Calculated properties

Task: estimate the DFT-PBEsol result for LuTaO4 (lutetium tantalate) (space group C2/m).
Answer: static k value 18.6
Measurements on LuTaO4 (M'-type fergusonite, P2/a, P2/c) find a static permittivity of 16.2 (ceramic, 300 K, infrared reflectivity fit).

Task: estimate the DFT-PBEsol result for Lu2TaBiO8 (space group C2).
Answer: static k value 25.9

Task: estimate the DFT-r2SCAN result for NaLiSnF6 (space group P312).
Answer: static k value 6.6

Q: What does DFT-r2SCAN give for Cs3Ag3As2 (space group R-3m)?
A: The static k value is 11.3.